{"compound": "kalsilite (KAlSiO4)", "space_group": "P63, no. 173", "system": "under biaxial strain of +1% in the (0001) plane", "method": "GGA-PBEsol", "remark": "without LO-TO splitting", "ω_max(Γ) [1/cm]": 1102}
{"compound": "SC16 GaAs", "space_group": "Pa-3", "system": "at 1 GPa", "method": "GGA-PBEsol", "remark": "doubtful; without LO-TO splitting", "ω_max(Γ) [1/cm]": 254, "observed": "GaAs (F-43m) at ambient pressure: highest zone-centre phonon = 268.2 cm⁻¹ (far-infrared ellipsometry)"}
{"compound": "SrSnHfZrO6", "space_group": "R3m", "method": "GGA-PBE", "remark": "without LO-TO splitting", "ω_max(Γ) [1/cm]": 800}
{"compound": "lithium metaphosphate", "space_group": "R3m, no. 160", "method": "SevenNet-l3i5+D3(BJ) (machine-learned potential)", "remark": "without LO-TO splitting", "ω_max(Γ) [1/cm]": 1254}